Simulation summary

[LDA] zinc phosphide (Zn3P2) in Pn-3m, No. 224: electronic density of states near the Fermi level (within about 0.2 eV) = 0.145 states/eV per atom
[RPBE] O4 Pd1 Tl1 Y1 in I4mm, No. 107 (remark: doubtful): electronic density of states near the Fermi level (within about 0.2 eV) = 0.107 states/eV per atom
[PBE] C1 Mo1 Ti1 in P31m, No. 157: electronic density of states near the Fermi level (within about 0.2 eV) = 0.602 states/eV per atom
[PBEsol] Ni1 Zn3 in Pm-3m, No. 221: electronic density of states near the Fermi level (within about 0.2 eV) = 0.353 states/eV per atom, average vF = 9.205 10⁵ m/s, arithmetic mean of the Voigt and Reuss shear moduli = 48.95 GPa, E_Hill = 131.2 GPa, elastic tensor component C11 = 167.7 GPa, elastic tensor component C12 = 120.8 GPa
[r2SCAN] Ag2 Cr1 Ta2 in Fmmm, No. 69, pressure: 7.5 GPa: electronic density of states near the Fermi level (within about 0.2 eV) = 0.566 states/eV per atom, spin polarization near the Fermi level = -11.15 %, max. atomic spin moment ms = 3.674 μ_B
[PBEsol] ordered W0.5Mo0.5O3 in P4/mmm, No. 123, pressure: 15 GPa (remark: doubtful): electronic density of states near the Fermi level (within about 0.2 eV) = 0.075 states/eV per atom
[PBEsol] B2 NiAl in Pm-3m, -2% biaxial strain in the (110) plane: electronic density of states near the Fermi level (within about 0.2 eV) = 0.403 states/eV per atom, average vF = 7.139 10⁵ m/s, strain-induced change in total energy = 11.76 meV/atom, mean in-plane stress σ∥ (positive = tensile) = -8.223 GPa
[PBE] Al2 Mo1 Ti1 in Pmmm, No. 47: electronic density of states near the Fermi level (within about 0.2 eV) = 0.569 states/eV per atom, average vF = 3.940 10⁵ m/s
[PBEsol] AlB2-type niobium diboride, (0001)-plane biaxial strain: -1.2%: electronic density of states near the Fermi level (within about 0.2 eV) = 0.334 states/eV per atom, average vF = 8.482 10⁵ m/s, strain-induced change in total energy = 4.906 meV/atom, mean in-plane stress σ∥ (positive = tensile) = -7.254 GPa
[PBE] Li1 Mg2 Pt1 in Fm-3m, No. 225, (111)-plane biaxial strain: -1%: electronic density of states near the Fermi level (within about 0.2 eV) = 0.362 states/eV per atom, average vF = 8.258 10⁵ m/s, strain-induced change in total energy = 1.885 meV/atom, mean in-plane stress σ∥ (positive = tensile) = -1.702 GPa
[PBEsol] SrFeCO2 in P4/mmm, +1.5% uniaxial strain along [001]: electronic density of states near the Fermi level (within about 0.2 eV) = 0.373 states/eV per atom, spin polarization near the Fermi level = -7.07 %, max. atomic spin moment ms = 2.149 μ_B
[r2SCAN+rVV10] Cd1 Hg2 S4 Sn1 in Pmmm, No. 47: electronic density of states near the Fermi level (within about 0.2 eV) = 0.172 states/eV per atom
[WC] Al2 Hf1 N5 Zr2 in R-3m, No. 166, cell parameters taken from HfZr2V2N5: electronic density of states near the Fermi level (within about 0.2 eV) = 0.237 states/eV per atom
[r2SCAN] C1 N1 Ta1 V1 in R3m, No. 160, cell parameters taken from TaNbCN: electronic density of states near the Fermi level (within about 0.2 eV) = 0.482 states/eV per atom, average vF = 4.172 10⁵ m/s
[LDA] S2 Sn1 Zr1 in R-3m, No. 166, pressure: 2 GPa: electronic density of states near the Fermi level (within about 0.2 eV) = 0.540 states/eV per atom, average vF = 5.669 10⁵ m/s
[PBEsol] Hf1 N3 Nb1 Zr1 in P3m1, No. 156: electronic density of states near the Fermi level (within about 0.2 eV) = 0.364 states/eV per atom
[PBEsol] rock-salt vanadium mononitride in Fm-3m, No. 225, cell parameters taken from TiN (remark: doubtful: the cell's symmetry or starting geometry may have kept it from a lower structure): electronic density of states near the Fermi level (within about 0.2 eV) = 0.939 states/eV per atom, average vF = 4.062 10⁵ m/s, arithmetic mean of the Voigt and Reuss shear moduli = 133.1 GPa, E_Hill = 333.2 GPa, elastic tensor component C11 = 420.4 GPa, elastic tensor component C12 = 125.6 GPa [lab value: VN (Fm-3m): C12 135 GPa (film, line-focus acoustic microscopy); VN (cubic, Fm-3m): C11 537 GPa (epitaxial single-crystal film on MgO(001), 2.6 um thick, SAW velocity directional variation); unstrained VN (NaCl type, Fm-3m): shear modulus 142 GPa; unstrained VN (cubic, Fm-3m): Young's modulus 380 GPa (298 K)]
[PBEsol] ordered InP0.5Sb0.5 in C222, No. 21: electronic density of states near the Fermi level (within about 0.2 eV) = 0.419 states/eV per atom, average vF = 9.123 10⁵ m/s
[PBE+SOC] Si2 V1 Zr1 in R-3m, No. 166, cell parameters taken from ZrTaSi2: electronic density of states near the Fermi level (within about 0.2 eV) = 0.779 states/eV per atom, average vF = 2.773 10⁵ m/s
[LDA] ordered Ge0.5Si1.5C3 in R3m, No. 160: electronic density of states near the Fermi level (within about 0.2 eV) = 0.172 states/eV per atom
[rSCAN] Al1 C2 Cr4 Ga1 in P-6m2, No. 187, (0001)-plane biaxial strain: -0.5%: electronic density of states near the Fermi level (within about 0.2 eV) = 0.746 states/eV per atom
[LDA] Co2 Cu4 Ni1 Pt1 in P4mm, No. 99: electronic density of states near the Fermi level (within about 0.2 eV) = 0.787 states/eV per atom, spin polarization near the Fermi level = -53.67 %, max. atomic spin moment ms = 1.586 μ_B
[LDA] C1 Hf2 N2 Ti1 in Imm2, No. 44, (001)-plane biaxial strain: +2.25%: electronic density of states near the Fermi level (within about 0.2 eV) = 0.330 states/eV per atom
[LDA] Ge1 S2 Sc2 Te2 in R3m, No. 160: electronic density of states near the Fermi level (within about 0.2 eV) = 0.861 states/eV per atom
[r2SCAN] CoCu in P-6m2: electronic density of states near the Fermi level (within about 0.2 eV) = 0.530 states/eV per atom, average vF = 5.274 10⁵ m/s, spin polarization near the Fermi level = -46.38 %, max. atomic spin moment ms = 1.834 μ_B
[r2SCAN+rVV10] ordered Cd3Sb1.5As0.5 in R-3m, No. 166: electronic density of states near the Fermi level (within about 0.2 eV) = 0.281 states/eV per atom
[PBE+D3] As1 B4 N3 in Imm2, No. 44: electronic density of states near the Fermi level (within about 0.2 eV) = 0.050 states/eV per atom
[WC] Au2 Ba1 Se2 in I4/mmm, No. 139 (remark: doubtful): electronic density of states near the Fermi level (within about 0.2 eV) = 0.036 states/eV per atom
[LDA] ordered CoSi0.25Ge0.75 in Pm, No. 6: electronic density of states near the Fermi level (within about 0.2 eV) = 0.795 states/eV per atom
[optB88-vdW] C5 Ta3 Ti2 in I4/mmm, No. 139: electronic density of states near the Fermi level (within about 0.2 eV) = 0.315 states/eV per atom
[PBEsol] Ir2Pd3 in Immm, +2.4% shear strain between [001] and [100]: electronic density of states near the Fermi level (within about 0.2 eV) = 1.337 states/eV per atom, strain-induced change in total energy = 2.093 meV/atom, shear stress = 1.951 GPa
[LDA] Al6 Co1 Ni2 in P-3m1, No. 164, cell parameters taken from CoNi2Si6: electronic density of states near the Fermi level (within about 0.2 eV) = 0.487 states/eV per atom